La3Cu (Pnma) by PBEsol -> atomic volume 29.3 Å3/atom
RbCaH3 (Pm-3m) by HSE03 -> atomic volume 18.6 Å3/atom; vs measured: volume 18.80 Å³/atom (diffraction)